Calculated properties

[DFT (r2SCAN)] Au2AgPd7Sn2 (space group Cm): cell parameter a = 6.102 angstrom, cell length b = 9.118 angstrom, lattice parameter c = 7.255 angstrom, crystal density = 12.49 g/cm3, average nearest-neighbor distance = 2.775 angstrom, angle between the a and c axes of the conventional cell = 102.1 °
[DFT (r2SCAN)] Ba3As2S8 (space group P-3m1), biaxially strained by -0.75% in the (0001) plane: hole effective mass m_h* harmonically averaged over directions = 0.746 mₑ, median energy of optical excitations = 6.503 eV, strain-induced change in total energy = 0.896 meV per atom, mean in-plane stress σ_∥ (positive = tensile) = -0.625 GPa
[optPBE-vdW] C5H4N2Se2 (space group P21/m): calculated energy gap = 0.00 eV
[v2-sregTM] Ce4IrSeS2 (space group P2/m): electronic DOS in a window of about ±0.2 eV centered on the Fermi energy = 1.970 states/eV per atom, degree of spin polarisation around E_F = 59.08 %, highest spin moment of any atom = 0.795 μ_B
[PET-OMat-S (machine-learned potential)] Sc4Ir3Pd (space group Cmmm): V/N = 17.2 Å³ per atom
[rVV10] Si2H7NS (space group Cc), biaxially strained by +0.75% in the (001) plane: V/N = 12.3 Å³ per atom
[DFT (PBEsol)] ordered Mg0.25Cd0.25Zn0.5Se (space group I-42m) (remark: without LO-TO splitting): top zone-centre optical mode = 302 cm-1
[rVV10] C48H20Cl4 (space group P-1): V/N = 10.3 Å³ per atom [experiment: volume 10.75 Å³/atom (200 K, diffraction)]
[rVV10] C6Br6 (space group P21/c), +1.5% biaxial strain in the (100) plane, other dimensions held: calculated energy gap = 2.05 eV
[PET-OMat-S (machine-learned potential)] Zr4W (space group I4/m): lowest zone-center optical phonon frequency (negative if imaginary) = 68.64 cm-1
[DFT (r2SCAN)] RbNiO6I (space group P312), at p = 4.5 GPa: median energy of optical excitations = 4.515 eV
[mBEEF] Rb3RhH6 (space group Fm-3m): effective mass of electrons = 0.58 mₑ
[PET-OMAD-S (machine-learned potential)] Y3Rh2LiIn3 (space group P-62m): V/N = 20.6 Å³ per atom
[DFT-LDA] ZrCu4Mg (space group F-43m): electronic DOS in a window of about ±0.2 eV centered on the Fermi energy = 0.436 states/eV per atom
[hybrid DFT (HSE06)] BN (space group P-6m2), +1% uniaxial strain along [1-100]: calculated lowest direct bandgap = 5.814 eV [experiment: BN (hexagonal (layered), P63/mmc): smallest direct gap 6.42 eV (film, 300 K, photocurrent excitation spectroscopy)]
[DFT (PBEsol)] TaCo4Au (space group F-43m): lowest zone-center optical phonon frequency (negative if imaginary) = 131.0 cm-1